* sodium tetrabromogallate in Pnma, no. 62: HSE06 hybrid DFT computed widest gap near the Fermi level 4.832 eV, computed gap between filled and empty levels 4.832 eV
* β-yttrium disilicate, Sr_Y, on 1 of 6 sublattice sites: HSE06 hybrid DFT (remark: doubtful: it includes the strain energy of another functional's geometry) substitution energy 5.18 eV
* Nb₃Ta₂HfN₆ in P-6m2, no. 187: r²SCAN+SOC density of states within about 0.4 eV of the Fermi level 0.213 states/eV per atom
* zinc cyanamide in I-42d, no. 122, Ga_Zn, on 1 of 12 sublattice sites: DSH computed widest gap near the Fermi level 2.989 eV, computed gap between filled and empty levels 2.491 eV, net spin moment of the cell 1 μB, largest spin moment on one atom 0.209 μB; vs observed: undoped ZnCN2 (I-42d): band gap = 4.32 eV (indirect gap)
* Al₅Co₄Ta in P4/mmm, no. 123: vdW-DF computed band gap 0.00 eV
* Pt4S3Se5 in Cm, sheet, 1 layer: HISS computed band gap 2.44 eV
* Cu2ZnSnS4 in I-42m, Se substituting for Zn, 1 in 4: HSE06 hybrid DFT computed widest gap near the Fermi level 1.309 eV, computed gap between filled and empty levels 1.309 eV
* Al₈RhIr₂, slab cut parallel to the (001) plane, ≈11-Å-thick layer with the outermost Al substituted by Ti, indices in the ordered crystal's lattice basis: HSEsol density of states within about 0.2 eV of the Fermi level 0.224 states/eV per atom, spin polarisation near the Fermi level 10.79 %, largest spin moment on one atom 1.016 μB
* SrAu3Ga in P4/nmm: DFT-LDA (remark: doubtful: it includes the strain energy of another functional's geometry) energy of formation -0.56 eV/atom
* AlGaIn₄P₆ in P3m1, no. 156, neutral Vac_P (site 4 of 6), 48-atom simulation cell: DD-RSH-CAM (remark: doubtful) net spin moment of the cell 0.000 μB, largest spin moment on one atom 0.000 μB
* Mg2IrAl3 in R-3m, Mn substituting for Ir, 1 in 8: DFT-LDA (remark: doubtful: it includes the strain energy of another functional's geometry) substitution energy 1.86 eV
* CrMo₄ in I4/m, no. 87: OFR2 density of states within about 0.2 eV of the Fermi level 0.669 states/eV per atom
* LaCoO3 in Pnma, Cl substituting for O (site 1 of 2), 8.33% Cl: vdW-DF-cx density of states within about 0.4 eV of the Fermi level 0.596 states/eV per atom, spin polarisation near the Fermi level -45.39 %, net spin moment of the cell 5.268 μB, largest spin moment on one atom 1.911 μB
* TiHf₃Se₅Te₃ in P3m1, no. 156: r²SCAN+D3(BJ) density of states within about 0.4 eV of the Fermi level 0.256 states/eV per atom
* Ti₃Se₄ in P6₃/m, no. 176, Ir_Ti, on 1 of 12 sublattice sites: GFN1-xTB (tight binding) density of states within about 0.4 eV of the Fermi level 2.617 states/eV per atom
* Ga₂Mn₃Tb₃Si in P31m, no. 157: PBEsol+SOC density of states within about 0.4 eV of the Fermi level 2.622 states/eV per atom, largest spin moment on one atom 5.735 μB, largest orbital moment on one atom, in size 1.485 μB
* magnesium germanium phosphide in I-42d, no. 122, Cd_Ge, on 1 of 8 sublattice sites: HSE06 hybrid DFT computed widest gap near the Fermi level 2.017 eV, computed gap between filled and empty levels 0.000 eV; vs observed: undoped MgGeP2 (sphalerite, F-43m): band gap = 2.0 eV
* Cs₈SeCl₅Br₂ in Imma, no. 74, pair in the middle configuration: r2SCAN meta-GGA net spin moment of the cell 2 μB, largest spin moment on one atom 0.863 μB, interaction energy of the pair (negative for attraction) 0.014 eV
* MgGa3 in Pm-3m, (111) surface, 7.2 Å film: WC (remark: doubtful: the k-mesh, or the interpolation on it, may be too coarse) density of states within about 0.2 eV of the Fermi level 0.490 states/eV per atom
* TiIr2 in Cmmm, (010) surface, 5.9 Å film: SCAN+rVV10 computed band gap 0.00 eV
* GaZn₂Ag in R3m, no. 160, (11-20) face, 4.4 Å thick: r2SCAN meta-GGA computed band gap 0.00 eV
* NiVBaAs₂ in I-4m2, no. 119, (100) face, 7.9 Å thick: HSE06 hybrid DFT (remark: doubtful) electron affinity 3.40 eV
* B2 RuV: r2SCAN meta-GGA density of states within about 0.4 eV of the Fermi level 1.558 states/eV per atom
* Au₄VSc in P4/mmm, no. 123: r2SCAN meta-GGA lattice constant a 3.481 Å, lattice constant c 8.653 Å, density 14.00 g/cm³, mean distance to the nearest neighbour 2.817 Å, shortest distance between two atoms 2.754 Å